With DFT-r2SCAN, we obtain for MoHfGe in Pnma, orthorhombic a lattice constant a of 6.979 Å, a lattice constant b of 3.525 Å, a lattice constant c of 8.312 Å, a density of 11.27 g/cm³, a mean distance to the nearest neighbour of 2.623 Å and a mean distance from Mo to its 6 nearest neighbours of 2.661 Å.
Calculations on a neutral H interstitial in InZnY2 in Fm-3m, cubic (32-atom simulation cell) with DFT (LDA) yield a density of states within about 0.4 eV of the Fermi level of 0.667 states/eV per atom.
With HSE06+D3(BJ), we obtain for GaS (gallium(II) sulfide) in R-3m, rhombohedral a calculated widest gap near the Fermi level of 2.444 eV and a calculated gap between filled and empty levels of 2.444 eV. In the lab, GaS (3-layer polytype, R-3m) shows a band gap of 2.55 eV (film, room-temperature photoluminescence).
Calculations on the (110) Ni5Ta surface in C2/m, monoclinic (12.8 Å slab) with DFT-PBEsol yield a work function of 4.9 eV.
With DFT-r2SCAN, we obtain for NiFe4Mn in Amm2, orthorhombic (remark: doubtful) a volume of 12 Å³ per atom.
With DFT-r2SCAN, we obtain for perovskite neodymium scandate a largest spin moment on one atom of 2.670 μB. As measured, it has an ordered moment of 2.07 μB (for Nd, 0.5 K, powder neutron diffraction).
With DFT-HSE06, we obtain for the (110) Pt4W surface in I4/m, tetragonal (8.8 Å slab) a work function of 5.0 eV.
Calculations on PdAg2Y3Si2Ge in Amm2, orthorhombic with PET-OMat-S (machine-learned potential) yield a volume of 20 Å³ per atom.
With DFT-HSE06, we obtain for Fe on the Zn site in hexagonal zinc telluride in P63mc, hexagonal (5.56% Fe doping) a calculated gap between filled and empty levels of 2.248 eV, a net spin moment of the cell of 4 μB and a largest spin moment on one atom of 3.491 μB.
With SevenNet-l3i5 (machine-learned potential), we obtain for Cr4BC in I422, tetragonal a volume of 9 Å³ per atom.
With DFT-PBEsol, we obtain for the (110) AuK5I4 surface in I4/mmm, tetragonal (13.9 Å slab) an ionization energy of 5.4 eV.
With MACE-MPA-0 (machine-learned potential), we obtain for ZnLaSi in F222, orthorhombic an elastic constant C44 of 54.61 GPa, a Poisson's ratio (Hill average) of 0.206, a longitudinal speed of sound in a polycrystal of 4.892 km/s, a transverse speed of sound in a polycrystal of 2.976 km/s and an elastic Debye temperature of 347.1 K.
With DFT-r2SCAN, we obtain for Sn2ZnHf6 in P-62m, hexagonal a volume of 21 Å³ per atom.
Calculations on a (001)-oriented slab of AgRbS3 (film thickness ~10 Å, plane indexed on the ordered lattice, Te replacing the outermost S atoms) with DFT (LDA) yield an ionization energy of 4.9 eV.
Calculations on Si5Ge3N16 in P-1, triclinic with DFT-r2SCAN yield a volume of 8 Å³ per atom.
With HSEsol, we obtain for Ta on the Zr site in PtZr4Si in P4/mcc, tetragonal (6.25% Ta doping) a density of states within about 0.4 eV of the Fermi level of 0.691 states/eV per atom.
With DFT-PBEsol, we obtain for the (101) Hf4GeSi surface in P4/mcc, tetragonal (10.2 Å slab) a density of states within about 0.2 eV of the Fermi level of 0.655 states/eV per atom.
Calculations on a (0001)-oriented slab of Ag2Pt3 (thickness: approx. 12 Å) with DFT-r2SCAN yield a calculated band gap of 0.0 eV.
With PBEsol+DMFT, we obtain for Ir on the Co site in AlCo2Ta in Fm-3m, cubic (1-in-16 replacement) a largest lasting moment of a d shell in the paramagnet of 0.630 μB and a largest instantaneous moment of a d shell of 1.478 μB.
Calculations on a neutral vacancy on the vanadium sublattice in WVNb2C3 in R3m, rhombohedral (28-atom simulation cell) with DFT-r2SCAN yield a density of states within about 0.4 eV of the Fermi level of 0.438 states/eV per atom.
With DFT-PBEsol, we obtain for Zn on the Ag site (site 1 of 7) in In2Ag7Au3 in P3m1, trigonal (1-in-28 replacement) (remark: doubtful) a substitution energy of -0.1 eV.
Calculations on the (0001) surface of Fe7Ni2 in P-3m1 (21.9 Å film) with DFT-r2SCAN yield a mean distance to the nearest neighbour of 2.421 Å, a distance between the film's outermost nuclei of 21.11 Å and a shortest distance between two atoms of 2.316 Å.
With optB88-vdW, we obtain for the (001) surface of Zr2TiN2 in C2/m (11.3 Å film) (remark: doubtful: it includes the strain energy of another functional's geometry) a surface energy of 2.3 J/m².
With DFT-HSE06, we obtain for the (110) InAu2Dy surface in Fm-3m, cubic (4.9 Å slab) (remark: doubtful) a density of states within about 0.2 eV of the Fermi level of 0.427 states/eV per atom.
With r2SCAN+D3(BJ), we obtain for an atomically thin sheet of TlCl2Br in Cm, monoclinic (1L nanosheet) a calculated smallest direct gap of 2.512 eV.
Calculations on Na16SbSe15 in P3m1, trigonal with DFT-r2SCAN yield a largest spin moment on one atom of 0.280 μB.
With SCAN+rVV10, we obtain for Ti on the Ru site in FeSi-type ruthenium monosilicide in P213, cubic (1-in-16 replacement) (remark: doubtful: the moment doesn't fit the electron count, so bands are partly filled on this k-mesh) a calculated gap between filled and empty levels of 0.000 eV.
With SevenNet-l3i5 (machine-learned potential), we obtain for Ni5Rh3 in Cmmm, orthorhombic a volume of 12 Å³ per atom.
With BEEF-vdW, we obtain for the (010) NiPt5GeSi2 surface in Amm2, orthorhombic (11.5 Å slab) a work function of 5.3 eV.
With DFT (LDA), we obtain for a (100)-oriented slab of Nb3Ti7 (film thickness ~13 Å, plane indexed on the ordered lattice) a density of states within about 0.2 eV of the Fermi level of 1.642 states/eV per atom.
With PET-OMat-S (machine-learned potential), we obtain for the (110) surface of AgCuAu2Sn2 in Cmme (5.3 Å film) a surface energy of 0.5 J/m².
Calculations on a neutral vacancy on the Ca sublattice in Ca3SiO5 (tricalcium silicate) in P63mc, hexagonal (36-atom supercell, elemental reference states) with TM (remark: doubtful: it includes the strain energy of another functional's geometry) yield a formation energy of 7.3 eV.